Q: What does r2SCAN+D4 give for ordered In₀.₂Al₀.₂Ga₀.₆Sb in Cm (remark: doubtful: it includes the strain energy of another functional's geometry)?
A: The enthalpy of formation is -0.21 eV per atom.

Q: What does HSE06 hybrid DFT give for the (101) surface of AgSn4 in P4/nbm (4.4 Å film)?
A: The calculated bandgap is 0.00 eV.

Task: estimate the DFT (PBEsol) result for the Ir₈Co (100) surface in I4/mmm (thickness t = 4.0 Å).
Answer: average nearest-neighbor distance 2.523 Å, slab thickness between the outermost nuclei 2.500 Å and shortest interatomic distance 2.454 Å

Q: What does HSE06+D3(BJ) give for Sb on the Te site (Sb_Te) (site 3 of 3) in ordered MoVS₂.₅Te₁.₅ in Cm (1/6 substitution) (remark: doubtful: the cell isn't fully relaxed)?
A: The density of states within about 0.4 eV of the Fermi energy is 0.277 states/eV per atom.

Task: estimate the BEEF-vdW result for Bi on the S site (Bi_S) in gadolinium sulfofluoride (GdSF) in P4/nmm (1/8 substitution).
Answer: calculated width of the largest electronic gap close to EF 0.612 eV and calculated gap between the highest occupied and lowest unoccupied levels 0.000 eV
In experiments on undoped GdSF (P4/nmm), the band gap is 2.53 eV (optical absorption edge).

Task: estimate the DFT (PBEsol) result for Ca2ScAg3 in P4/mmm.
Answer: bulk modulus K 54 GPa

Q: What does r2SCAN meta-GGA give for neutral antisite Ru on the Co sublattice (Ru_Co) (next to 8 Al, 3 Co and 3 Ni) in RuCo₂Ni₃Al₆ in Pmm2 (supercell of 24 atoms)?
A: The density of states within about 0.4 eV of the Fermi energy is 0.328 states/eV per atom and the spin polarization near EF is 13.16 %.

Q: What does DFT (PBEsol) give for LaBiO₂Se in P2₁/m (remark: doubtful)?
A: The electron effective mass m* is 0.83 m_e.

Task: estimate the GFN1-xTB (tight binding) result for Ge₂Si₃C₃ in Amm2.
Answer: density of states within about 0.4 eV of the Fermi energy 0.096 states/eV per atom

Q: What does PBEsol+DMFT give for the TaRu₂Fe (110) surface in Fm3̄m (thickness t = 4.3 Å)?
A: The calculated bandgap is 0.00 eV.

Q: What does HSE06 hybrid DFT give for a neutral vacant Ca site (Va_Ca) (16-fold site) in Ca₃Ag₂Al₇ in R3̄m (relative to the pure elements, supercell of 48 atoms) (remark: doubtful: it includes the strain energy of another functional's geometry)?
A: The defect formation enthalpy ΔHf is 2.41 eV.

Task: estimate the GFN1-xTB (tight binding) result for Ge7Si5C2 in R3m.
Answer: density of states within about 0.4 eV of the Fermi energy 0.108 states/eV per atom

Q: What does DFT (PBEsol) give for a neutral vacant Pb site (Va_Pb) in TiPdPb in F4̄3m (relative to the pure elements, supercell of 24 atoms)?
A: The defect formation enthalpy ΔHf is 4.17 eV.

Q: What does DFT (PBEsol) give for BiMn₇O₁₂ in Cm?
A: The density of states within about 0.4 eV of the Fermi energy is 0.461 states/eV per atom, the spin polarization near EF is -25.04 % and the largest local spin magnetic moment μ_spin is 3.417 Bohr magnetons.

Task: estimate the DFT (PBEsol) result for the CaSb (112̄0) surface in R3m (thickness t = 4.8 Å).
Answer: conduction band minimum below the vacuum level 3.32 eV

Task: estimate the r2SCAN+D3(BJ)-ATM result for the SnPtO₄ (010) surface in Cmmm (thickness t = 9.9 Å) (remark: doubtful).
Answer: E_vac − EF 6.16 eV